Simulation summary

HSE06 gives Si3GeC2 (space group Cmc2_1) (+1% [100] uniaxial strain) a calculated bandgap of 1.72 eV.
HSE06 gives Fe6InSb (space group P4/mmm) (+1.2% equibiaxial strain in (001)) a calculated bandgap of 0.00 eV.
vdW-DF-C09 predicts that Rb2PdH6 (space group Fm-3m) (+1% biaxial strain in the (001) plane) has a calculated bandgap of 3.79 eV.
HSE03 predicts that W3Ag2Ni (space group P4/mmm) has a calculated bandgap of 0.00 eV.
PBEsol predicts that La2Pt2Pd4B (space group I4/mmm) (+2% biaxial strain in the (001) plane, other dimensions held) has a calculated bandgap of 0.00 eV.
PBEsol predicts that Pt2NiZn (space group Pmmm) (FM state) has a calculated bandgap of 0.00 eV.
rVV10 predicts that SbBTe (space group R-3m) has a calculated bandgap of 0.00 eV.
LDA predicts that Ag2PdO2 (space group Immm) (-1% equibiaxial strain in (010)) has a calculated bandgap of 0.00 eV.
PBEsol gives Ti6PdSe2 (space group P-62m) a calculated bandgap of 0.00 eV.
HSE06+D3(BJ) predicts that AsS2 (space group P-3m1) has a calculated bandgap of 0.00 eV.
HSE06 predicts that Gd2CN2O2 (space group P-3m1) has a calculated bandgap of 4.99 eV.
HSE06 gives MgZr4N5 (space group I4/m) a calculated bandgap of 0.00 eV.
PBEsol predicts that AgCd2GaTe4 (space group I-42m) has a calculated bandgap of 0.44 eV.
HSE06 gives Pb3GeS2SeTe (space group I4mm) a calculated bandgap of 0.53 eV.
RS-DDH predicts that C2N2Te2 (space group P212121) has a calculated bandgap of 3.92 eV.
HSE06 predicts that AlB2-type plutonium diboride (space group P6/mmm) (+2% [0001] uniaxial strain) (remark: not the ground state) has a calculated bandgap of 0.00 eV.
HSE06 predicts that Ta6FeSb2 (space group P-62m) has a calculated bandgap of 0.00 eV.
HISS gives K2NiPbO4 (space group P2/m) (ferromagnetic (001) planes stacked antiferromagnetically) a calculated bandgap of 3.13 eV.
In the lab, Ga2Te5 (I4/m) shows a smallest direct gap of 1.36 eV (film, optical absorption corrected for scattering). evGW@r²SCAN predicts that digallium pentatelluride (Ga2Te5) (space group Cmc2_1) (+1.6% [100] uniaxial strain) has a calculated bandgap of 1.46 eV.
RS-DDH predicts that bismuth oxysulfide (Bi2O2S) (space group Pnnm) has a calculated bandgap of 1.41 eV.
As measured, Mo3S4 (Mo6PbS8 type, R-3) at ambient pressure has a band gap of 0 eV (a metal, no gap). HSEsol predicts that Mo3S4 (space group R-3) (at 3 GPa) has a calculated bandgap of 0.00 eV.
PBEsol gives Tl2RbAsF6 (space group Fm-3m) a calculated bandgap of 2.38 eV.
LDA gives W2VReS8 (space group Imm2) a calculated bandgap of 0.55 eV.
HSE06+D3 gives C18H12F4 (space group P-1) (+2% uniaxial strain along [010], other dimensions held) a calculated bandgap of 2.32 eV.